VCr2C2 (Cmcm): calculated and measured properties

### Volume
| source | value | notes |
|---|---|---|
| expt. | 9.27 Å³/atom | diffraction |
| r²SCAN+rVV10 | 9.53 Å³/atom | calculated |
| PBE | 9.23 Å³/atom | calculated |
| r²SCAN | 9.62 Å³/atom | calculated |
| PBEsol | 8.95 Å³/atom | calculated |